Computed values

Y8As3Te4S (space group R-3m, rhombohedral), Cl(Te) (site 2 of 2), 25% Cl doping; HSE; density of states within about 0.4 eV of the Fermi level 0.324 states/eV per atom
BaSrPdGa (space group R3m); r²SCAN; volume 36.5 Å³ per atom
GaAl5P3As3 (space group Pm, monoclinic), neutral H(i), 24-atom cell, μ_i = μ_i(pure element); vdW-DF-C09 (remark: doubtful: it includes the strain energy of another functional's geometry); defect formation energy 1.71 eV
Ge3Si3N8 (space group P3), neutral Ge vacancy (site 1 of 2), 28-atom cell; GGA-PBEsol; net spin moment of the cell 4 μB; largest spin moment on one atom 0.644 μB
Ag3AsSe4 (space group Pmn21, orthorhombic), (1 0 0) slab, 15.9 Å thin film; HSE; calculated smallest direct gap 1.376 eV
Rh7Sn (space group Fm-3m, cubic), Ge(Sn), 1-in-4 replacement; r²SCAN+SOC; density of states within about 0.4 eV of the Fermi level 1.034 states/eV per atom
V2CrMn (space group Fm-3m, cubic), (1 1 0) slab, 8.1 Å thin film; DFT-LDA (remark: doubtful: it includes the strain energy of another functional's geometry); surface energy 3.48 J/m²
CaGeO3 perovskite (space group Pnma), Zn substituting for Ca, 12.5% Zn; TASK; calculated widest gap near the Fermi level 3.638 eV; calculated gap between filled and empty levels 3.638 eV
B1 lead(II) sulfide, Ir(Pb), 6.25% Ir doping; SCAN+rVV10 (remark: doubtful); net spin moment of the cell 1 μB; largest spin moment on one atom 0.230 μB
Rh15Ir2Pt19 (space group Cm, monoclinic), middle dopant pair; HISS (remark: doubtful: it includes the strain energy of another functional's geometry); interaction energy of the pair (negative for attraction) 0.050 eV
Ta4FeZn (space group P4/mcc, tetragonal); DFT-LDA; density of states within about 0.4 eV of the Fermi level 1.078 states/eV per atom
CsCl-type MnPd, Ni(Pd), 1-in-16 replacement; GGA-PBEsol; substitution energy 0.56 eV
CoAl5 (space group P-3m1, trigonal), (10-10) slab, 7.3 Å thin film; GGA-PBEsol (remark: doubtful); spin polarisation near the Fermi level -5.82 %
chalcopyrite cadmium germanium phosphide (space group I-42d, tetragonal), Bi(P), 1-in-16 replacement; HSE; calculated widest gap near the Fermi level 1.374 eV; calculated gap between filled and empty levels 1.374 eV [measured: undoped CdGeP2 (I-42d): band gap = 1.8 eV]
Sr4IrO6 (space group R-3c, rhombohedral); r²SCAN; lattice constant a 9.774 Å; lattice constant c 11.88 Å; density 6.473 g/cm³; mean distance to the nearest neighbour 2.246 Å; mean distance from Ir to its 6 nearest neighbours 2.066 Å [measured: a = 9.734, c = 11.892 Å (K4CdCl6 type)]
CdBe2HgTe4 (space group I-42m, tetragonal); vdW-DF2; mean electron mass 0.07 electron masses
ytterbium niobate (YbNbO4) (space group I41/amd, tetragonal); HSE (remark: 4f levels left out); calculated band gap 5.73 eV [measured: YbNbO4 (monoclinic fergusonite, C2/c): band gap = 4.9 eV (powder, UV-vis diffuse reflectance)]
Hf2S (space group P63/mmc), Mn substituting for Hf, 1 in 16; GGA-PBEsol; density of states within about 0.4 eV of the Fermi level 0.462 states/eV per atom; spin polarisation near the Fermi level 7.90 %; net spin moment of the cell 4.355 μB; largest spin moment on one atom 3.605 μB
HfTaSi (space group I4/mmm, tetragonal), (0 0 1) slab, 14.5 Å thin film; HSEsol; calculated band gap 0.00 eV
PtPd2Ag6 (space group C2/m, monoclinic), (1 0 0) slab, 4.2 Å thin film; r²SCAN; mean distance to the nearest neighbour 2.755 Å; distance between the film's outermost nuclei 2.781 Å; shortest distance between two atoms 2.618 Å
IrRh3Cu3 (space group P63/m, hexagonal); DFT-LDA; density of states within about 0.4 eV of the Fermi level 1.042 states/eV per atom
IrNi5 (space group P-62m, hexagonal), (10-10) slab, 7.5 Å thin film; DFT-LDA; work function 4.76 eV
Ta2S, nanosheet; r²SCAN+D3(BJ)-ATM; work function 3.89 eV
CeNiB4 (space group I4/mmm, tetragonal); PET-OMat-S (machine-learned potential); energy of formation -0.59 eV per atom